We ran PBE+D3(BJ) on ordered InSb₀.₅As₀.₅ [P1] (remark: doubtful: it includes the strain energy of another functional's geometry) and found that its total-energy difference E − E(ordered Cm) is 1.306 meV per atom.

When NbSi₄C₃Ge₂ [P3m1] (at 12 GPa) is calculated with PBEsol, the volume change is -7.356 %.

When MnFe4B2P [I4/mcm] (-3% biaxial strain in the (100) plane) is calculated with PBEsol, the calculated bandgap is 0.00 eV.

When ordered Mg₀.₂Zn₀.₈O [R3m] (+1.5% biaxial strain in the (0001) plane) is calculated with LDA, the direction-averaged hole mass mh (harmonic mean) is 0.476 m₀.

When Li₃SbO₄ [I4/mmm] (+2.4% biaxial strain in the (001) plane) is calculated with PBE, the calculated bandgap is 1.89 eV.

When anti-Ruddlesden–Popper Ba₄As₂O (+2.4% biaxial strain in the (100) plane) is calculated with LDA, the calculated direct band gap is 0.553 eV.

We ran PW91 on PbMnSe₂ [I4₁/amd] and found that its largest on-site spin moment is 4.317 μB.

When ordered Cs₂Hf₀.₅Ti₀.₅Cl₆ [R3̄m] (at 4 GPa) is calculated with PBEsol, the atomic volume is 25.0 Å^3/atom.

When Ti2O3 [R-3c] is calculated with LDA (remark: without LO-TO splitting), the highest-frequency Γ mode without LO–TO splitting is 564 cm^-1. Measurements on it find a highest zone-centre phonon of 564 cm⁻¹ (298 K, Eg mode, Raman).

When TiS₂ [P3̄m1] is calculated with PW91, the DOS within ~0.2 eV of EF is 0.177 states/eV per atom and the avg. Fermi velocity vF is 3.337 10⁵ m/s.

When ordered Si₁.₅Ge₀.₅C [I4̄m2] is calculated with PET-OMAD-S (machine-learned potential), the stiffness matrix element C44 is 104.5 GPa, the νH is 0.281, the calculated Vickers hardness (empirical relation) is 11.68 GPa, the longitudinal sound velocity vl (polycrystalline) is 8.176 km s⁻¹, the aggregate shear-wave velocity VS is 4.514 km s⁻¹ and the Debye temperature ΘD from the average sound velocity is 633.7 K.

When Cd₂SeSO₈ [Amm2] is calculated with PBEsol, the direction-averaged hole mass mh (harmonic mean) is 1.536 m₀.

When MoSi2-type Au₂Al is calculated with rVV10 (remark: doubtful: it includes the strain energy of another functional's geometry), the formation enthalpy is -0.25 eV atom⁻¹. Experiment gives Au2Al (γ) a formation enthalpy of -104.7 kJ/mol.

When MgMn₅S₃Se₃ [P3m1] is calculated with SevenNet-0 (machine-learned potential), the arithmetic mean of the Voigt and Reuss shear moduli is 15.32 GPa, the E_VRH is 41.83 GPa, the stiffness matrix element C11 is 70.79 GPa, the stiffness matrix element C12 is 41.62 GPa, the stiffness matrix element C13 is 39.88 GPa and the stiffness matrix element C33 is 81.95 GPa.

We ran PBEsol on cubic HfO₂ [Fm3̄m] (remark: without LO-TO splitting) and found that its highest-frequency Γ mode without LO–TO splitting is 590 cm^-1. Measurements on HfO2 (monoclinic, P21/c) find a highest zone-centre phonon of 774 cm⁻¹ (highest Raman-active mode, Raman spectroscopy).

When ordered Ga₀.₈Al₀.₂As [I4̄] is calculated with PBEsol, the unit-cell parameter a is 8.961 angstrom, the unit cell dimension c is 5.667 angstrom, the volumetric mass density is 4.966 g/cm3 and the average nearest-neighbor distance ⟨dNN⟩ is 2.453 angstrom.

We ran PBEsol on Pb2SSe [R-3m] and found that its formation enthalpy is -0.55 eV atom⁻¹.

We ran BLYP on CrTiHfN3 [Imm2] (+2% biaxial strain in the (001) plane, other dimensions held) and found that its DOS within ~0.2 eV of EF is 0.382 states/eV per atom, its spin polarization near EF is -22.54 % and its largest on-site spin moment is 2.306 μB.

We ran PET-OMat-S (machine-learned potential) on Ru₅Mo₃ [R32] and found that its arithmetic mean of the Voigt and Reuss shear moduli is 52.38 GPa, its E_VRH is 147.4 GPa, its stiffness matrix element C11 is 351.2 GPa, its stiffness matrix element C12 is 222.5 GPa, its stiffness matrix element C13 is 224.4 GPa and its stiffness matrix element C33 is 332.9 GPa.

When wurtzite InSb (+1.6% uniaxial strain along [1-100]) is calculated with PBE (remark: without LO-TO splitting), the highest-frequency Γ mode without LO–TO splitting is 165 cm^-1. In the lab, unstrained InSb (zinc blende, F-43m) shows a highest zone-centre phonon of 180 cm⁻¹ (Raman spectroscopy).

We ran PET-OMAD-S (machine-learned potential) on ordered MgGe₀.₅Si₀.₅N₂ [Pc] and found that its K0 is 162 GPa.

When HfGeSiO6 [P2] is calculated with LDA (remark: doubtful: it includes the strain energy of another functional's geometry), the formation enthalpy is -2.80 eV atom⁻¹.

When Pb₂ScVO₆ [Amm2] is calculated with r2SCAN, the softest optical mode frequency at q = 0 (negative if unstable) is 49.24 cm^-1.

We ran PBE+D3(BJ) on Al₆P₂As₃Sb [Cm] (+1.6% uniaxial strain along [001]) and found that its direction-averaged hole mass mh (harmonic mean) is 0.282 m₀.

We ran EAM (force field) on Fe6CoPd [Amm2] and found that its softest optical mode frequency at q = 0 (negative if unstable) is 101.1 cm^-1.

When V₂Ni [Fm3̄m] (at 6 GPa) is calculated with LDA, the atomic volume is 13.2 Å^3/atom.

We ran PBEsol on CuMnO₂ [P4/mmm] (remark: doubtful: it includes the strain energy of another functional's geometry) and found that its formation enthalpy is -1.03 eV atom⁻¹.

When TaW₃Si₈ [C2/m] is calculated with PET-MAD-S 1.6 (machine-learned potential), the softest optical mode frequency at q = 0 (negative if unstable) is 107.6 cm^-1.

We ran PBEsol on CdCrTe₂ [R3m] and found that its formation enthalpy is 0.00 eV atom⁻¹.

We ran PET-OMat-S (machine-learned potential) on Ga₆PAs₂Sb₃ [Pm] (-0.5% uniaxial strain along [010]) and found that its strain-induced change in total energy is 0.182 meV per atom and its uniaxial stress σ (positive in tension) is -0.433 GPa.

When GaAl5As6 [Pmm2] is calculated with r2SCAN (remark: without LO-TO splitting), the highest-frequency Γ mode without LO–TO splitting is 388 cm^-1.

When zinc-blende GaSb [F4̄3m] (+1% biaxial strain in the (001) plane) is calculated with PBEsol, the calculated bandgap is 0.00 eV. In experiments on unstrained GaSb (cubic, F-43m), the band gap is 0.7 eV (300 K).